Simulation summary

compound & symmetry & theory & net moment [μB/atom] & lab value \\
\hline
NaZr8TaC8Bi2 & R-3m & r2SCAN & 0.0 & - \\
monoclinic magnesium scandium zirconium nitride (MgSc$_{4}$ZrN$_{6}$) & C2/m & r2SCAN & 0.0 & - \\
trigonal lithium scandium hafnium sulfide (LiScHf$_{2}$S$_{6}$) & P-31m & r2SCAN & 0.0 & - \\
rhombohedral Pb$_{2}$SeI$_{2}$ & R-3m & HSE06+D3 & 0.0 & - \\
hexagonal VPt$_{3}$ intermetallic & P6$_{3}$/mmc & r2SCAN & 0.0 & VPt3 (Pm-3m): saturation moment per atom 0.025 μB (4.2 K, high-field magnetization to 150 kOe) \\
trigonal B4 N4 Zn1 & #164 & r2SCAN & 0.0 & - \\
orthorhombic copper indium diselenide (CuInSe$_{2}$) & Pmc2$_{1}$ & r2SCAN+rVV10 & 0.0 & - \\
orthorhombic MnNi$_{5}$ intermetallic & Cmmm & r2SCAN & 1.2 & - \\